Computed values

According to HSE06 hybrid DFT, PbSnTe$_{2}$ in R$\bar{3}$m, no. 166 has a computed minimum direct band gap of 0.512 eV.
According to PBE+D3(BJ), ZnGePAs in I2$_{1}$2$_{1}$2$_{1}$, no. 24 (uniaxially strained by +2% along [010]) has a computed band-gap energy of 0.47 eV.
According to rSCAN, TaWCrC in P-6m2 has a density of states within about 0.4 eV of the Fermi energy of 0.679 states/eV per atom.
According to r2SCAN meta-GGA, MgZn7S6Se2 in P3m1 has a unit cell dimension a of 3.880 Å, a c-axis length of 25.39 Å, a density of 4.175 g/cc, an average nearest-neighbor distance of 2.353 Å, a minimum distance from Zn to its nearest neighbors of 2.326 Å and a maximum first-shell bond length around zinc of 2.452 Å.
At the PET-MAD-S 1.6 (machine-learned potential) level, Sn$_{5}$Si$_{7}$ in Cm, no. 8 shows a compression modulus of 62 GPa.
According to revPBE, Ni$_{2}$CuSn in F$\bar{4}$3m, no. 216 has a mean atomic volume of 13.8 A^3/atom. Experimentally, Ni2CuSn (Fm-3m) has a volume of 13.05 Å³/atom (diffraction).
At the LAK level, Pb$_{2}$FeNbO$_{6}$ in Pmm2, no. 25 (magnetic moments reversed on every other (001) plane) (remark: doubtful: it includes the strain energy of another functional's geometry) shows an energy relative to the ferromagnetically initialized state of -221.6 meV per Fe atom.
At the DFT (PBEsol) level, ZrCoH$_{3}$ in Cmcm, no. 63 (ferromagnetic configuration) (remark: doubtful: the k-mesh, or the interpolation on it, may be too coarse) shows a mean atomic volume of 7.6 A^3/atom.
At the PBE+D3(BJ) level, TaWSSe$_{3}$ in P3m1, no. 156 shows a unit cell dimension a of 3.319 Å, a c-axis length of 12.54 Å, a density of 8.795 g/cc, an average nearest-neighbor distance of 2.524 Å, a minimum distance from W to its nearest neighbors of 2.434 Å and a maximum first-shell bond length around tungsten of 2.552 Å.
At the vdW-DF-cx level, NiCoPt$_{2}$ in Cmmm, no. 65 (under biaxial strain of -1% in the (010) plane) shows a net spin moment of 0.78 μB per atom.
According to rev-vdW-DF2, BaSn$_{3}$O$_{4}$ in Cm, no. 8 has a mean bond length between the Ba site and its 4 nearest neighbours of 2.575 Å.
At the PBE0 level, In$_{2}$GaAlO$_{6}$ in R3, no. 146 (at 2.5 gigapascals) shows a computed band-gap energy of 4.36 eV.
According to PET-OMAD-S (machine-learned potential), Zn$_{2}$SSe in P$\bar{4}$m2, no. 115 has a mean atomic volume of 20.7 A^3/atom.
According to GLLB-SC, rutile SnO2 in P42/mnm (-1.6% biaxial strain in the (001) plane) has a computed minimum direct band gap of 3.218 eV. Experiment gives SnO2 (P42/mnm) a band gap of 3.6 eV (n-type).
According to CHGNet 0.3.0 (machine-learned potential), hcp Cu (remark: without LO-TO splitting) has a highest Γ-point phonon frequency of 180 cm⁻¹.
At the PW91 level, AlCu in R$\bar{3}$m, no. 166 (uniaxial ε_[0001] = +2.4%, ε$_{⊥}$ = 0) shows a density of states within about 0.2 eV of the Fermi energy of 0.305 states/eV per atom, an average Fermi velocity of 9.649 10⁵ m/s, a strain energy per atom of 6.296 meV atom⁻¹ and a σ (uniaxial, tension positive) of 5.746 GPa.
At the EAM (force field) level, B11 ZrAg in P4/nmm, no. 129 (under biaxial strain of -0.5% in the (100) plane) shows a strain energy per atom of 0.094 meV atom⁻¹ and a mean in-plane stress (negative in compression) of -0.148 GPa.
According to RPBE, cubic Rb3Bi in Fm-3m (-1.6% uniaxial strain along [110]) has a density of states within about 0.2 eV of the Fermi energy of 0.046 states/eV per atom, a strain energy per atom of 0.427 meV atom⁻¹ and a σ (uniaxial, tension positive) of -0.185 GPa.
According to DFT (PBE), Ti$_{6}$AlSiC$_{4}$ in P$\bar{6}$m2, no. 187 (uniaxially strained by -1% along [11$\bar{2}$0]) has a mean atomic volume of 12.3 A^3/atom.
According to DFT (PBEsol), CuBSi in P63/mmc has a density of 4.868 g/cc, an average nearest-neighbor distance of 2.184 Å, a unit cell dimension a of 3.399 Å, a c-axis length of 6.986 Å and a mean bond length between the Cu site and its 12 nearest neighbours of 2.627 Å.
According to DFT-LDA, Ga$_{3}$AlN$_{4}$ in P3m1, no. 156 (under biaxial strain of -0.5% in the (0001) plane) has a computed minimum direct band gap of 2.538 eV. As measured, Ga3AlN4 (alloy, P63mc) has a band gap of 3.95 eV (film, 106 nm, 300 K, spectroscopic ellipsometry).
At the DFT-LDA level, Mg$_{4}$SnSiO$_{8}$ in P3m1, no. 156 (uniaxial ε_[0001] = +1.5%, ε$_{⊥}$ = 0) shows a directionally averaged hole effective mass (harmonic mean) of 3.436 m0, a strain energy per atom of 2.422 meV atom⁻¹ and a σ (uniaxial, tension positive) of 4.664 GPa.
According to DFT (PBEsol), Cr in Im$\bar{3}$m, no. 229 has a compression modulus of 284 GPa. Measurements on it find a bulk modulus of 160.2 GPa.
At the r2SCAN meta-GGA level, HfWN$_{2}$ in P$\bar{6}$m2, no. 187 (uniaxially strained by +1.5% along [1$\bar{1}$00]) shows a unit cell dimension a of 3.182 Å, a c-axis length of 10.20 Å, a density of 14.64 g/cc, an average nearest-neighbor distance of 2.196 Å, a minimum distance from W to its nearest neighbors of 2.167 Å and a maximum first-shell bond length around tungsten of 2.268 Å.
According to DFT (PBEsol), thortveitite-type Mg$_{2}$As$_{2}$O$_{7}$ (under biaxial strain of +2% in the (001) plane, other dimensions fixed) has a strain energy per atom of 6.248 meV atom⁻¹ and a mean in-plane stress (negative in compression) of 3.954 GPa.
According to GFN1-xTB (tight binding), B$_{4}$N$_{3}$P in Cm, no. 8 (under biaxial strain of -0.75% in the (001) plane) has a computed minimum direct band gap of 3.302 eV.
At the SevenNet-l3i5 (machine-learned potential) level, Ge$_{3}$SiO$_{8}$ in C2/m, no. 12 shows a formation enthalpy of -1.85 eV per atom.
At the DFT (PBE) level, YAlN$_{2}$ in R$\bar{3}$m, no. 166 shows a computed minimum direct band gap of 2.131 eV.
According to DFT (PBEsol), zuktamrurite (FeP$_{2}$) (under biaxial strain of +1.5% in the (001) plane) (remark: doubtful) has a directionally averaged hole effective mass (harmonic mean) of 3.590 m0 and a strain energy per atom of 8.896 meV atom⁻¹.
At the GW (G0W0 from PBEsol) level, CuPt-ordered InAlP$_{2}$ (under biaxial strain of -4.5% in the (0001) plane) shows a computed band-gap energy of 1.36 eV. In the lab, Al0.5In0.5P (alloy, F-43m) shows a smallest direct gap of 2.61 eV (film, 6e+17 carriers per cm³, p-type cladding layer in laser structure, photoreflectance).
At the r2SCAN meta-GGA level, Sn4C3Ge in P-4m2 (remark: without LO-TO splitting) shows a highest Γ-point phonon frequency of 574 cm⁻¹.
According to DFT-LDA, β-GaN (uniaxially strained by +0.8% along [001]) has a lowest q = 0 optical phonon frequency ν$_{opt}$ (minus sign if imaginary) of 549.4 cm⁻¹.